| Crystal | Symmetry | Method | Volume [Å³ per atom] | experiment |
|---|---|---|---|---|
| NiPdGe₂ | Pmn2₁ | MACE-MPA-0 (machine-learned potential) | 15.2 | - |
| Y₄Ni₃RuGa | Cm | DFT-PBEsol | 18.9 | - |
| MgHfPd2 | Cmmm | DFT-HSE06 | 17.6 | - |
| manganese tetraboride | Pnnm | HISS | 7.0 | MnB4 (C2/m): volume 7.33 Å³/atom (diffraction) |
| Zr₄AsSe₂S₃ | C2/m | DFT-r2SCAN | 22.1 | - |
| CaCu₂GaGe | Imm2 | MACE-MPA-0 (machine-learned potential) | 17.9 | - |
| zinc telluride | P6₃mc | DFT-PBEsol | 27.7 | ZnTe (F-43m): volume 28.22 Å³/atom (diffraction) |
| Co₄Se₇S | R3 | DFT-r2SCAN | 15.9 | - |